First-principles data

Formula & Space group & System & Method & Result & experimental value \\
\hline
Au$_2$SbTe & P-6m2, hexagonal & - & r2SCAN+SOC & mean density of states in a window of roughly ±0.2 eV centred on E$_F$ 0.446 states/eV per atom & - \\
Au$_2$CdSiS$_3$Te & Cm, monoclinic & - & HSE06 hybrid DFT & calculated minimum vertical band gap 1.356 eV & - \\
ScY$_3$Ga$_2$N$_6$ & P3m1, trigonal & - & DFT (PBEsol) & arithmetic mean of the Voigt and Reuss shear moduli 33.98 GPa; modulus of elasticity (Hill average) 93.48 GPa; c$_{11}$ 184.4 GPa; c$_{12}$ 109.5 GPa; c$_{13}$ 112.9 GPa & - \\
VSe$_2$ & P6$_3$mc, hexagonal & on the lattice of VS2 & rVV10 & mean nearest-neighbor separation 2.458 Å; avg. NN distance at the Se site (3 neighbors) 2.459 Å & - \\
AgAlO2 & P63/mmc & +1.12% shear strain between [11-20] and [0001] & DFT-LDA & calculated electronic band gap 1.5 eV & unstrained AgAlO2 (Pna21): band gap 2.83 eV \\
SrZrPd2 & P4/mmm & -1% biaxial strain in the (001) plane & PET-OMAD-S (machine-learned potential) & strain energy per atom 2.039 meV per atom; average in-plane stress (tensile positive) -1.531 GPa & - \\
LiAgS & F-43m, cubic & on the lattice of LiAgSe & HSEsol & calculated minimum vertical band gap 1.369 eV & - \\
Ba2AuAs & R-3m & - & DFT-LDA & electron band mass 0.25 m₀ & - \\